Calculated properties

Crystal	Symmetry	Case	Method	Remark	Result	expt.
InNa2Gd3S6	C2/m, monoclinic	-	PBEsol	-	K0 45 GPa	-
niobium phosphide	Pnma, orthorhombic	-	PBEsol	-	density of states N(E) averaged over approximately EF ± 0.2 eV 0.384 states/eV per atom	-
WRuIr2	I4/mmm	-	r²SCAN+rVV10	-	theoretical bandgap 0.0 eV	-
Ga6AsP3Sb2	P1, triclinic	-	LDA	-	CBM effective mass 0.05 m0	-
AlMg2NO2	Cmc21, orthorhombic	-	r2SCAN	-	lowest zone-centre optic mode frequency (negative when imaginary) 185.9 cm^-1; average electronic part of the relative permittivity 3.293; n∞ (orientational average) 1.815	-
AgYSe2	P3m1, trigonal	-	HSE06	-	theoretical minimum direct band gap 2.665 eV	-
Al2Nb2Ti	P4/mbm, tetragonal	-	HSE06	-	lowest zone-centre optic mode frequency (negative when imaginary) 132.0 cm^-1	-
ZrNH	F-43m, cubic	-	rev-vdW-DF2	-	theoretical minimum direct band gap 1.840 eV	-
ordered Sc0.2In0.8N	I-4m2, tetragonal	-	revPBE0	-	theoretical minimum direct band gap 1.901 eV	-
zinc-blende GaN	F-43m	at 6 GPa	PBEsol	-	Voigt-Reuss-Hill Poisson ratio ν_VRH 0.285; longitudinal sound speed in the polycrystalline material 7.529 km/s; aggregate shear-wave velocity VS 4.130 km/s; elastic-constant Debye temperature TD 615.8 K	GaN (P63mc) at ambient pressure: Poisson's ratio 0.255 (isotropic average of measured elastic constants), longitudinal speed of sound 7.8 km/s (from the single-crystal elastic constants), transverse speed of sound 4.444 km/s (single crystal, average of measured single-crystal elastic constants); GaN (wurtzite, P63mc) at ambient pressure: Debye temperature 600 K
Zn3TeS2	I212121, orthorhombic	+2% biaxial strain parallel to (001)	PBEsol	without LO-TO splitting	highest phonon wavenumber at q = 0 (without LO–TO splitting) 311 cm^-1	-
CaB2C2	I4/mcm, tetragonal	-	PBEsol	-	C33 141.4 GPa; C44 59.28 GPa; Voigt-Reuss-Hill Poisson ratio ν_VRH 0.212; longitudinal sound speed in the polycrystalline material 9.998 km/s; aggregate shear-wave velocity VS 6.043 km/s; elastic-constant Debye temperature TD 911.7 K	-